Computed values

Formula & Symmetry & System & Functional & Remark & Result & observed \\
\hline
B2 ZrCu & - & biaxial ε$_{∥}$ = -1%, (111) plane & r2SCAN meta-GGA & doubtful: the average over energy may be far from the value at the Fermi level itself, and can even change the other way & density of states within about 0.2 eV of the Fermi level 1.350 states/eV per atom & - \\
zinc-blende magnesium monosulfide & - & - & HSE06 hybrid DFT & - & calculated smallest direct gap 4.513 eV & - \\
Al3SbAs2 & Imm2 & - & LAK & - & calculated smallest direct gap 1.664 eV & - \\
Ge$_{3}$Si$_{7}$ & #44 & - & Tersoff (force field) & - & lowest optical phonon at the zone centre (negative if imaginary) 101.9 cm⁻¹ & - \\
FeY$_{2}$NaO$_{6}$ & #148 & uniaxial strain ε = +1.5% along [0001] & r2SCAN meta-GGA & - & volume 11.8 Å³ per atom & - \\
Al$_{2}$MnB$_{6}$ & #166 & - & r2SCAN meta-GGA & - & density of states within about 0.2 eV of the Fermi level 0.199 states/eV per atom; spin polarisation near the Fermi level -11.48 %; largest spin moment on one atom 3.324 μB & - \\
Al$_{2}$Ag$_{2}$CoTi & #38 & lattice fixed to that of TiCoPt$_{2}$Al$_{2}$ & DFT (PBEsol) & - & density of states within about 0.2 eV of the Fermi level 0.624 states/eV per atom & - \\
SnRb$_{4}$O$_{4}$ & #2 & - & DFT (PBE) & - & lattice constant a 6.913 Å; lattice constant b 6.920 Å; lattice constant c 10.28 Å; density 4.077 g/cm³; mean distance to the nearest neighbour 2.379 Å & a = 6.773, b = 6.776, c = 10.122 Å (diffraction, on the paper's own axes) \\
chalcopyrite CuInSe2 & I-42d & +2.25% shear strain between [100] and [001] & HSE06 hybrid DFT & - & calculated band gap 0.73 eV & unstrained CuInSe2 (chalcopyrite, I-42d): band gap 1.06 eV (direct) \\
Pt3Zn3Sn2 & P-6m2 & - & r2SCAN meta-GGA & doubtful: it includes the strain energy of another functional's geometry & formation energy -0.26 eV per atom & - \\
LaSc2LuO6 & R3 & - & DFT (PBEsol) & - & volume 12.8 Å³ per atom & - \\
OsNbNa$_{2}$O$_{6}$ & #148 & - & MACE-MPA-0 (machine-learned potential) & - & volume 12.0 Å³ per atom & - \\
FeScO$_{3}$ & #99 & - & r2SCAN meta-GGA & not the ground state & magnetic moment 1.00 μB per atom & - \\
CuAl$_{2}$ (copper dialuminide) & #164 & lattice fixed to that of NiAl$_{2}$ & EAM (force field) & doubtful: it relaxed to a cell whose proportions differ from the given one's by over 8% & lowest optical phonon at the zone centre (negative if imaginary) 102.1 cm⁻¹ & - \\
LiCuHgI4 & P222 & - & MACE-MPA-0 (machine-learned potential) & - & formation energy -0.67 eV per atom & - \\
rock-salt lanthanum monotelluride & - & - & DFT-LDA & - & density of states within about 0.2 eV of the Fermi level 0.642 states/eV per atom; mean Fermi velocity 6.969 10⁵ m/s; shear modulus (Hill average) 24.32 GPa; Young's modulus (Hill average) 65.13 GPa; elastic constant C11 175.4 GPa; elastic constant C12 13.43 GPa & - \\
Ca$_{2}$N (calcium subnitride) & #166 & at p = 1.5 GPa & MS2 & - & volume 23.3 Å³ per atom & Ca2N (R-3m) at ambient pressure: volume 24.02 Å³/atom (298 K, diffraction) \\
Mo3Re7 & P3m1 & - & MACE-MPA-0 (machine-learned potential) & - & formation energy 0.14 eV per atom & - \\
CoFeSi$_{4}$ & #166 & uniaxial strain ε = +2.4% along [1$\bar{1}$00] & PET-OMat-S (machine-learned potential) & - & energy relative to the unstrained cell 3.061 meV/atom; uniaxial stress, positive in tension 3.087 GPa & - \\
ZnMgCl$_{4}$ & - & freestanding sheet & HSE06 hybrid DFT & - & electron affinity 2.57 eV & - \\
MoZrSe$_{4}$ & #187 & - & GFN1-xTB (tight binding) & doubtful: it relaxed to a cell whose proportions differ from the given one's by over 8%; without LO-TO splitting & highest zone-center phonon 265 cm⁻¹ & - \\
L12 AuFe$_{3}$ & - & - & DFT (PBEsol) & - & volume 12.8 Å³ per atom & - \\
V$_{7}$Ta$_{3}$Ge$_{6}$ & #189 & +4.5% biaxial strain in (10$\bar{1}$0), no Poisson relaxation & SevenNet-0 (machine-learned potential) & - & energy relative to the unstrained cell 58.32 meV/atom; mean in-plane stress, positive in tension 12.24 GPa & - \\
ZrHfSi$_{2}$O$_{8}$ & #38 & - & GW (G0W0 from PBE) & - & calculated smallest direct gap 4.756 eV & - \\
ReSeTe & - & freestanding sheet & rVV10 & - & work function 4.23 eV & - \\
Li$_{2}$NaTe$_{3}$ & #189 & - & DFT (PBEsol) & - & density of states within about 0.4 eV of the Fermi level 0.338 states/eV per atom & - \\
HgNa$_{3}$ & #225 & - & DFT-LDA & - & density of states within about 0.2 eV of the Fermi level 0.374 states/eV per atom; mean Fermi velocity 8.879 10⁵ m/s & - \\
cubic BaTiO3 & Pm-3m & -1.6% biaxial strain in the (001) plane & rigid-ion Morse (force field) & - & volume 12.7 Å³ per atom & unstrained BaTiO3 (Pm-3m): volume 12.86 Å³/atom (diffraction) \\
TiWSe$_{2}$Te$_{2}$ & #156 & - & rev-vdW-DF2 & - & volume 23.7 Å³ per atom & - \\
Sc2PCl & Fmmm & at 9 GPa & AM05 & - & density of states within about 0.2 eV of the Fermi level 0.598 states/eV per atom & - \\
AgNi & P3m1 & - & MACE-MPA-0 (machine-learned potential) & - & volume 14.6 Å³ per atom & - \\
Cu$_{3}$PS$_{2}$Se$_{2}$ & #5 & strained +6.75% in shear between [100] and [010] & HSE06+D4 & - & calculated smallest direct gap 1.430 eV & - \\